First-principles data

Ba$_{2}$Sb$_{2}$O$_{5}$ (P2$_{1}$/c) was studied in r2SCAN meta-GGA (remark: without LO-TO splitting), where its highest Γ-point phonon frequency equals 657 cm-1.
When unstrained PbO2 (P42/mnm) is measured, the highest zone-centre phonon is 653 cm⁻¹ (Raman). β-PbO2 (P42/mnm) (+1.5% uniaxial strain along [100]) was studied in MACE-MPA-0 (machine-learned potential) (remark: without LO-TO splitting), where its highest Γ-point phonon frequency equals 599 cm-1.
Measurements on unstrained Sr3V2O8 (R-3m) find an optical gap of 3.75 eV (powder, diffuse reflectance edge). Within r2SCAN meta-GGA, palmierite-type strontium orthovanadate (+1.5% biaxial strain in the (10-10) plane) is found to have a theoretical minimum direct band gap of 4.224 eV.
Within r2SCAN meta-GGA, V$_{5}$Pd (Cmmm) is found to have a minimum optical phonon frequency ω$_{min}$ at the Γ point (imaginary modes negative) of 144.2 cm-1.
Ti$_{2}$Nb$_{2}$Ru (R$\bar{3}$m) was studied in DFT (PBEsol), where its K$_{0}$ equals 177 GPa.
Within HSE06 hybrid DFT, TaNb5AsBi5 (Imm2) is found to have a density of states within about 0.4 eV of the Fermi energy of 0.295 states/eV per atom.
Within r2SCAN meta-GGA, CeCoSiGe$_{2}$ (I4mm) is found to have a mean atomic volume of 17.2 A^3/atom.
ZrNbW2Ge2 (P4mm) was studied in DFT-LDA, where its mean atomic volume equals 16.4 A^3/atom.